According to DFT (r2SCAN), Cd6Be2Se5Te3 (P3m1) has a hole eff. mass (directional harmonic avg.) of 0.309 m_e. At the MACE-MPA-0 (machine-learned potential) level, Zr3PtPdNiSi3 (P-62m) shows a min. optical phonon freq. at Γ (imag. as negative) of 12.69 cm^-1. At the optB88-vdW level, Sc3HfN4 (Cmmm) (-3% uniaxial strain along [001], other dimensions held) shows a density of states N(E) averaged over approximately EF ± 0.2 eV of 0.142 states/eV per atom. According to DFT-PBEsol, NaAg3HfTe4 (P-43m) has a formation enthalpy of -0.44 eV/atom. At the OFR2 level, orthorhombic titanium hafnium vanadium oxide (TiHf2VO8) (C222) (-1% biaxial strain in the (100) plane) (remark: doubtful: the run may have ended in a false, metastable or unconverged electronic or spin state) shows a density of states N(E) averaged over approximately EF ± 0.4 eV of 0.276 states/eV per atom, a spin polarisation of the electronic states near the Fermi level of 97.61 % and a maximum spin magnetic moment on a single atom of 0.970 μB. According to CHGNet 0.3.0 (machine-learned potential), Ni2In3 (P-3m1) (-2.4% uniaxial strain along [0001]) has an energy relative to the unstrained structure of 3.244 meV/atom and a uniaxial stress (+ tensile, − compressive) of -2.389 GPa. At the WC level, InGaAl8As4P6 (Pm) (+0.75% biaxial strain in the (001) plane) (remark: doubtful) shows an average electron effective mass of 0.33 m_e. According to DFT-PBEsol, monoclinic indium niobate (+2% biaxial strain in the (001) plane, other dimensions held) (remark: doubtful: two programs disagree under PBEsol) has an energy relative to the unstrained structure of 10.51 meV/atom. At the EAM (force field) level, tetragonal Zr3Fe2Au intermetallic (P4/mmm) shows a V/N of 17.6 Å3/atom. According to DFT-PBEsol, Mg6MnAs2 (P-62m) (P-62m order with 50% unlike pairs) has a density of states N(E) averaged over approximately EF ± 0.4 eV of 0.601 states/eV per atom, a spin polarisation of the electronic states near the Fermi level of -54.18 % and a maximum spin magnetic moment on a single atom of 3.400 μB. At the HSE06+D3(BJ) level, orthorhombic C2N2O2Se (Pnma) (at 1 GPa) shows a computed Eg of 3.06 eV. According to MACE-MPA-0 (machine-learned potential), rhombohedral yttrium arsenide (Y3As2) (R-3m) has a V/N of 27.9 Å3/atom. In the lab, unstrained Y2O3 (Ia-3) shows a volume of 14.91 Å³/atom (diffraction). According to DFT (r2SCAN), hexagonal yttrium oxide (P-3m1) (-3% uniaxial strain along [11-20]) has a V/N of 13.5 Å3/atom. At the WC level, trigonal lithium silver fluoride (Li2AgF3) (P-3m1) (remark: doubtful) shows a hole eff. mass (directional harmonic avg.) of 2.872 m_e. According to DFT-PBEsol, Fe3CoPtNi7 (Pmmm) (+0.5% biaxial strain in the (001) plane) has a net magnetic moment μ of 1.26 Bohr magnetons per atom. According to hybrid DFT (HSE06), CaYCo2Si (Imm2) has a computed Eg of 0.00 eV.